First-principles data

We ran HSE06 on Cs4BaSr3Bi4 [I-42m] (-1.6% biaxial strain in the (001) plane) and found that its calculated band gap is 1.22 eV.
When tetragonal NiAg2 [I4/mmm] is calculated with BEEF-vdW, the formation energy from the elements is 0.19 eV atom⁻¹.
We ran r2SCAN on tetragonal Ga2At3 [I4_1/amd] (-1.5% biaxial strain in the (110) plane) and found that its E(ε) − E(0) is 1.473 meV per atom and its ⟨σ∥⟩ (tension positive) is -0.433 GPa.
We ran HISS on Sb2Te3 [P21/m] and found that its me* is 0.11 mₑ.
We ran PBEsol on orthorhombic Mo4Pt3Ir [Cmm2] and found that its bulk resistivity at room temperature is 14.7 uOhm cm.
Experiment gives unstrained Li2PbGeS4 (tetragonal, I-42m) a band gap of 2.41 eV. We ran HSE06 on tetragonal Li2PbGeS4 [I-42m] (+2.4% uniaxial strain along [001], other dimensions held) and found that its calculated band gap is 3.00 eV.
We ran r2SCAN0 on orthorhombic SrO2 (strontium peroxide) [Cmcm] and found that its calculated band gap is 5.45 eV.
When Sc3ZnAl2 [P4/mmm] (-3% biaxial strain in the (110) plane) is calculated with r2SCAN, the strain perpendicular to the (110) plane is 1.238 %.
We ran r2SCAN on rhombohedral ordered Sn0.4Ge0.2Si0.4 [R-3m] (+0.8% biaxial strain in the (0001) plane) (remark: without LO-TO splitting) and found that its highest optical phonon frequency at Γ is 401 1/cm.
We ran PBEsol on Ba2ZnO2Cl2 [C2/m] and found that its volume per atom is 22.5 Å³ per atom.
When tetragonal Ta5NbN6 [I4/mmm] is calculated with r2SCAN (remark: doubtful: the cell and its end members may not have kept one structure), the mixing energy relative to NbN and TaN in the Pm-3m structure is -2.664 meV per atom.
When tetragonal ZrPtPd2 [P4/mmm] is calculated with HSE06, the single-crystal elastic constant C13 is 144.1 GPa, the single-crystal elastic constant C33 is 311.5 GPa, the single-crystal elastic constant C44 is 104.9 GPa, the Poisson's ratio (Voigt–Reuss–Hill average) is 0.297, the polycrystalline longitudinal elastic wave velocity vl is 5.062 km s⁻¹ and the S-wave velocity of the polycrystalline material is 2.720 km s⁻¹.
When cubic TaNb6Ag [Pm-3] is calculated with MACE-MPA-0 (machine-learned potential), the lowest ω_opt(Γ) (< 0 if imaginary) is 83.80 1/cm.
Experiment gives unstrained FePt (P4/mmm) a net moment of 1.7 μB/atom. We ran PBEsol on L10 iron platinum (+1% uniaxial strain along [100]) and found that its net magnetic moment μ is 1.61 Bohr magnetons per atom.
When cubic LiTiPtGa [F-43m] is calculated with PBEsol, the lowest ω_opt(Γ) (< 0 if imaginary) is 177.3 1/cm, the average ε∞ is 20.19, the directionally averaged long-wavelength refractive index is 4.493 and the signed birefringence (nε − nω) is 0.000.
We ran HSE06 on SrPb5Te6 [C2/m] and found that its calculated smallest direct gap is 1.534 eV and its mh* (harmonic average over directions) is 0.214 mₑ.
When monoclinic NaSbSe3 [C2/m] is calculated with HISS+SOC, the calculated band gap is 2.17 eV.
We ran HSE06+D3 on monoclinic InCl2Br [C2/m] (+3% shear strain between [010] and [001]) (remark: without LO-TO splitting) and found that its highest optical phonon frequency at Γ is 280 1/cm.
In experiments on In0.5Ga0.5N (alloy, wurtzite, P63mc), the band gap is 1.75 eV (film, 295 K, optical absorption). When InGaN2 [R3m] is calculated with HSE06, the calculated smallest direct gap is 1.184 eV.
We ran r2SCAN on trigonal Fr2ZnCdI6 [P-3m1] and found that its calculated smallest direct gap is 2.456 eV.
When tetragonal WNi6In [P4/mmm] is calculated with PBEsol, the mean density of states in a window of roughly ±0.2 eV centred on EF is 0.834 states/eV per atom, the G_Hill is 91.47 GPa, the E_Hill is 240.2 GPa, the single-crystal elastic constant C11 is 306.8 GPa, the single-crystal elastic constant C12 is 171.3 GPa and the single-crystal elastic constant C13 is 170.2 GPa.
We ran rev-vdW-DF2 on NbNiSi [Imma] and found that its volume per atom is 13.1 Å³ per atom.
When Mg2AgZn2Hg [C2/m] (+2.25% biaxial strain in the (001) plane) is calculated with PBEsol, the distance from magnesium to the furthest atom in its first coordination sphere is 3.343 Å and the strain perpendicular to the (001) plane is -1.532 %.
We ran optB86b-vdW on tetragonal B2NP [P-4m2] (at 8 GPa) (remark: without LO-TO splitting) and found that its highest optical phonon frequency at Γ is 931 1/cm.
When orthorhombic Cd2Hg3S3Se2 [Imm2] (+2.4% biaxial strain in the (001) plane, other dimensions held) is calculated with Stillinger-Weber (force field), the lowest ω_opt(Γ) (< 0 if imaginary) is 43.41 1/cm.
We ran PET-OMAD-S (machine-learned potential) on trigonal In2GaAlN4 [P3m1] and found that its formation energy from the elements is -0.44 eV atom⁻¹.
We ran r2SCAN+SOC on Au2AgZn [P4/mmm] and found that its mean density of states in a window of roughly ±0.2 eV centred on EF is 0.262 states/eV per atom and its average Fermi velocity is 11.74 10⁵ m/s.
We ran r2SCAN+SOC on NiC2N2SeS [Cm] (-1.5% uniaxial strain along [010]) and found that its calculated band gap is 0.96 eV.
We ran vdW-DF-cx on hexagonal KAgF2 [P6_3/mmc] (+3% biaxial strain in the (11-20) plane) and found that its volume per atom is 17.1 Å³ per atom.
We ran HSE06 on MoSi2-type AlAu2 [I4/mmm] and found that its mean density of states in a window of roughly ±0.2 eV centred on EF is 0.197 states/eV per atom and its average Fermi velocity is 13.36 10⁵ m/s.
When monoclinic RhCuTe4 [P2/m] is calculated with r2SCAN, the mean density of states in a window of roughly ±0.2 eV centred on EF is 0.300 states/eV per atom.
We ran BEEF-vdW on trigonal TiMo3S6Te2 [P3m1] and found that its mean density of states in a window of roughly ±0.4 eV centred on EF is 0.197 states/eV per atom.